Compound	Space group	System	measured	Method	Remark	Result
NiLa$_{3}$O$_{6}$	P2/m, No. 10	-	-	r²SCAN+U	the magnetic order is undecided	total magnetic moment per atom 0.10 μB/atom
Mn$_{2}$OSe	I$\bar{4}$2d, No. 122	-	-	BEEF-vdW	-	largest local moment 3.73 μB; saturation magnetic polarisation J$_{s}$ 0.00 T; E(lowest non-FM order) − E(FM) -278 meV per magnetic atom
Ga2HfCl6	Fm-3m	-	-	r²SCAN+rVV10	-	total magnetic moment per atom 0.00 μB/atom
Fe$_{3}$TlO$_{6}$	P312, No. 149	-	-	r²SCAN+U	-	D$_{calc}$ 5.26 g cm⁻³; energy relative to competing phases 243 meV atom⁻¹
VSr$_{3}$HO$_{4}$	Pmmm, No. 47	double counting: following, kelvin: 600	-	PBEsol+DMFT at 600 K	-	magnetic-ion PDOS normalized to the total DOS at the poorer DMFT gap edge (0 when the gap is absent or determined by a wide band) 0.0 %
MgSr$_{2}$N$_{2}$	I4/mmm, No. 139	-	-	r²SCAN	-	D$_{calc}$ 3.75 g cm⁻³; E$_{coh}$ 3.61 eV atom⁻¹; Fermi-level density of states 0.02 per eV per atom
cubic perovskite HgCsF$_{3}$	-	-	-	GGA-PBE	-	total magnetic moment per atom 0.00 μB/atom
Cu$_{2}$BaF$_{8}$	I422, No. 97	-	-	r²SCAN	-	total magnetic moment per atom 0.00 μB/atom
ReCsBr$_{2}$Cl$_{2}$	C2/c, No. 15	-	-	r²SCAN+rVV10	-	heat of formation -0.99 eV atom⁻¹
TeI$_{2}$	C2/m, No. 12	-	-	r²SCAN+rVV10	-	D$_{calc}$ 5.32 g cm⁻³; E$_{coh}$ 1.84 eV atom⁻¹
RhCoFeGe	F$\bar{4}$3m, No. 216	-	-	r²SCAN	-	largest local moment 3.27 μB; saturation magnetic polarisation J$_{s}$ 1.29 T; magnitude of the spin polarization at the Fermi level 44 %; E(lowest non-FM order) − E(FM) 147 meV per magnetic atom
SnCl$_{2}$	P6$_{3}$/m, No. 176	-	SnCl2 (Pnma): band gap 3.9 eV (300 K, diffuse reflectance)	HSE	-	calculated band gap 3.65 eV
Ga$_{2}$SrSiSe$_{6}$	P1, No. 1	-	-	GGA-PBE	-	V/N 27.6 Å3/atom
RhNiCr	Cmcm, No. 63	-	-	r²SCAN	-	D$_{calc}$ 9.47 g cm⁻³; energy relative to competing phases 53 meV atom⁻¹; E$_{coh}$ 4.57 eV atom⁻¹; Fermi-level density of states 1.01 per eV per atom
Mg$_{4}$Gd$_{3}$Sr$_{2}$	I4/mmm, No. 139	-	-	GGA-PBE	-	total magnetic moment per atom 0.85 μB/atom
CuBrCl$_{5}$	P$\bar{1}$, No. 2	-	-	GGA-PBE	-	total magnetic moment per atom 0.00 μB/atom
Y$_{2}$Te$_{3}$	C2/m, No. 12	-	-	r²SCAN+rVV10	-	D$_{calc}$ 5.39 g cm⁻³; E$_{coh}$ 4.87 eV atom⁻¹
Fe$_{2}$Mn$_{5}$O$_{8}$	I$\bar{4}$m2, No. 119	-	-	r²SCAN+U	-	calculated minimum vertical gap between the valence and conduction bands 1.36 eV
UAsP	P4/nmm, No. 129	-	-	r²SCAN	-	V/N 20.4 Å3/atom
IrAgRb$_{2}$F$_{6}$	Fm$\bar{3}$m, No. 225	-	-	r²SCAN	-	high-frequency dielectric constant ε$_{∞}$ (r2SCAN) 2.79
Sn$_{2}$Ba$_{3}$O$_{5}$S$_{2}$	I4/mmm, No. 139	-	-	HSE	-	calculated band gap 1.58 eV
Fe6Co2C	I4/mmm	-	-	r²SCAN	-	largest local moment 2.70 μB; saturation magnetic polarisation J$_{s}$ 2.26 T; magnitude of the spin polarization at the Fermi level 13 %; E(lowest non-FM order) − E(FM) 158 meV per magnetic atom
CuPbO$_{2}$	P4/nmm, No. 129	-	-	r²SCAN+rVV10	-	heat of formation -0.89 eV atom⁻¹
SnCoZr	P$\bar{6}$2m, No. 189	-	volume 17.48 Å³/atom (diffraction)	GGA-PBE	-	V/N 17.7 Å3/atom